First-principles data

Calculations on Ir$_2$V$_3$ in P4/mmm with SOGGA11 yield a theoretical E$_{gap}$ of 0.00 eV.
Calculations on Ag$_3$Fr$_4$NaS$_4$ in C2/m (under an applied pressure of 4 GPa) with HSEsol yield a theoretical E$_{gap}$ of 2.70 eV.
Calculations on Cs2AuBi in Cmcm with hybrid DFT (HSE06) yield a theoretical E$_{gap}$ of 1.30 eV.
With DFT (r2SCAN), we obtain for C$_3$Cr$_2$Nb$_2$ in C2/m a theoretical E$_{gap}$ of 0.00 eV.
Calculations on Br$_5$CuLi$_4$ in R3m (uniaxial strain ∥ [11$\bar{2}$0]: -1%) with hybrid DFT (HSE06) yield a theoretical E$_{gap}$ of 3.36 eV.
With hybrid DFT (HSE06), we obtain for C$_8$Si$_7$W in P3m1 a theoretical E$_{gap}$ of 0.00 eV.
With hybrid DFT (HSE06), we obtain for AlIr$_5$ in P4/mmm a theoretical E$_{gap}$ of 0.00 eV.
Calculations on FGeSr in R$\bar{3}$m (shear strain of +6.75% between the [1$\bar{1}$00] and [11$\bar{2}$0] directions) with hybrid DFT (HSE06) yield a theoretical E$_{gap}$ of 0.96 eV.
With hybrid DFT (HSE06), we obtain for CuW$_5$ in P4/mmm a theoretical E$_{gap}$ of 0.00 eV.
With HSEsol, we obtain for S$_3$Sb$_4$ in R$\bar{3}$m (+2% isotropic strain within the (0001) plane) a theoretical E$_{gap}$ of 0.00 eV.
Calculations on B$_2$GeN$_4$Zn in I$\bar{4}$2m with M11 yield a theoretical E$_{gap}$ of 9.48 eV.
With PBEsol+SOC, we obtain for AlNi$_3$ in Cmmm a theoretical E$_{gap}$ of 0.00 eV. In the lab, AlNi3 (Cu3Au type, Pm-3m) shows a band gap of 0 eV (a metal, no gap).
With TM, we obtain for RuTa in P4/mmm (ε$_{biax}$ = +1% in the (100) plane, all other strains zero) a theoretical E$_{gap}$ of 0.00 eV.
Calculations on CaMg$_3$N$_8$Ti$_4$ in P1 with DFT (r2SCAN) yield a theoretical E$_{gap}$ of 2.80 eV.
Calculations on Mn$_3$NiPt$_4$ in Cmmm (under uniaxial strain of +3.6% in the [100] direction, other dimensions fixed) with DFT (PBEsol) yield a theoretical E$_{gap}$ of 0.00 eV.
Calculations on Cd$_2$N$_3$Ta in C2/m with DFT (r2SCAN) yield a theoretical E$_{gap}$ of 1.54 eV.
Calculations on MnSb$_2$Ti in P$\bar{3}$m1 with hybrid DFT (HSE06) yield a theoretical E$_{gap}$ of 0.00 eV.
With GW (G0W0 from HSE06), we obtain for MoO$_6$Sc$_2$ in I$\bar{4}$2m a theoretical E$_{gap}$ of 5.27 eV.
With GW (G0W0 from HSE06), we obtain for C$_3$HClTe$_3$ in P2$_1$/c a theoretical E$_{gap}$ of 2.01 eV.
With DFT (LDA), we obtain for MgS$_2$Ti$_6$ in P$\bar{6}$2m a theoretical E$_{gap}$ of 0.00 eV.
Calculations on AlAsInP in Pmm2 with LDA+SOC yield a theoretical E$_{gap}$ of 0.84 eV.
With HISS+SOC, we obtain for B$_2$Ir$_2$Y in Fddd a theoretical E$_{gap}$ of 0.00 eV.
Calculations on CuLa$_2$NiSi$_4$ in Amm2 with revTPSS yield a theoretical E$_{gap}$ of 0.00 eV.
Calculations on cubic perovskite KNbO$_3$ (uniaxial strain ∥ [001]: +2%) with DFT (PBEsol) yield a theoretical E$_{gap}$ of 1.47 eV.
Calculations on Cu$_7$Ni$_2$Sn$_3$ in P3m1 (under an applied pressure of 20 GPa) with DFT (PBEsol) yield a theoretical E$_{gap}$ of 0.00 eV.
With hybrid DFT (HSE06), we obtain for Ca$_2$In in Cmc2$_1$ a theoretical E$_{gap}$ of 0.00 eV.
Calculations on orthorhombic MgN$_2$Si in Pna2$_1$ (uniaxial strain ∥ [001]: -0.8%) with hybrid DFT (HSE06) yield a theoretical E$_{gap}$ of 5.62 eV. Measurements on unstrained MgN2Si (wurtzite-type superstructure, orthorhombic, Pna21) find a band gap of 5.6 eV (powder, X-ray absorption and emission spectroscopy).
Calculations on S$_4$SnTe in P2/m with N12 yield a theoretical E$_{gap}$ of 0.86 eV.
With optB88-vdW, we obtain for CoRu$_2$W in Pmm2 (fixed NbRu$_2$Co cell) a theoretical E$_{gap}$ of 0.00 eV.
With GW (G0W0 from r²SCAN), we obtain for monoclinic Cs2GeSnSrTe4 in Cm (in the unit cell of Cs2SrSnGeSe4) a theoretical E$_{gap}$ of 1.52 eV.
With DFT (PBEsol), we obtain for CdPb$_2$S$_2$Se in C2/m a theoretical E$_{gap}$ of 0.28 eV.
Calculations on C$_{14}$H$_{24}$Ge$_2$ in C2/m with mBJ yield a theoretical E$_{gap}$ of 5.23 eV.